Calculated properties

formula, symmetry, system, functional, calculated band gap [eV], experiment
TiBiFe2O6, R3, at 3 GPa, PBE, 0.00, -
AlBiLa2O6, No. 123, -, AM05, 0.00, -
Br4CoNi, -, two-dimensional (2D) nanosheet, HSE03, 2.72, -
S3SeSn4, No. 221, -, LDA, 0.00, "SnS0.75Se0.25 (alloy, orthorhombic, Pnma): smallest direct gap 1.2 eV (film, UV-Vis transmission)"
AlO3Y, No. 156, +1% biaxial strain in the (0001) plane, TPSS, 3.10, -
YScB2O6, R-3, +2% biaxial strain in the (0001) plane, HSE03, 6.14, -
defect chalcopyrite CdGa2Se4, I-4, +1.5% biaxial strain in the (001) plane, HSE06, 2.39, "unstrained CdGa2Se4 (I-4): band gap 2.47 eV (powder, 295 K, diffuse reflectance)"
AlBN2, No. 59, -, LDA, 3.28, -
Ge3N8Sn3, No. 166, -, HSE06@PBE, 1.60, -
zinc-blende GaP, F-43m, -, HSE03, 2.10, band gap 2.25 eV (p-type)
GeNiTi, No. 62, -, HSE06, 0.00, -
OPb3Si, No. 221, -, HSE06, 0.00, -